Compound, Space group, Case, observed, Method, Result
UPd5Al2, "I4/mmm, no. 139", -, -, r2SCAN meta-GGA, E_f -0.79 eV atom⁻¹
Na2RuTaO6, "P21/m, no. 11", -, -, r2SCAN meta-GGA, average volume per atom 11.2 Å3/atom
CuPt-ordered Ga2AsP, -, -, -, r2SCAN meta-GGA, average volume per atom 21.5 Å3/atom
yttrium monotelluride, "Cmcm, no. 63", -, YTe (Fm-3m): volume = 28.57 Å³/atom (diffraction), GGA-PBE, average volume per atom 33.8 Å3/atom
half-Heusler ScPtBi, -, -, -, r2SCAN meta-GGA, bulk modulus B 110 GPa
Mn2NiBe3, "P63/mmc, no. 194", -, -, GGA-PBE, average volume per atom 9.6 Å3/atom
LiGaO2, P41212, "ion: Li, by: vacancy", -, the learned potential PET-MAD (on structures that it relaxed and DFT didn't), activation energy for Li vacancy hopping (machine-learned force field) 0.69 eV; Li vacancy migration barrier for 3D diffusion (machine-learning potential) 0.69 eV
molybdenum mononitride, "P63/mmc, no. 194", -, -, r2SCAN meta-GGA, net spin moment 0.00 μB per atom
CaSO3, Pnma, -, -, GGA-PBE, theoretical E_gap 4.35 eV
RhTe, R-3m, -, RhTe (P63/mmc): volume = 19.51 Å³/atom (diffraction), r2SCAN+rVV10, average volume per atom 21.8 Å3/atom
NaCo2ScO6, "Pmc21, no. 26", -, -, r2SCAN meta-GGA, average volume per atom 9.2 Å3/atom
cubic Laves phase CaIr2, -, -, -, GGA-PBE, E_f -0.45 eV atom⁻¹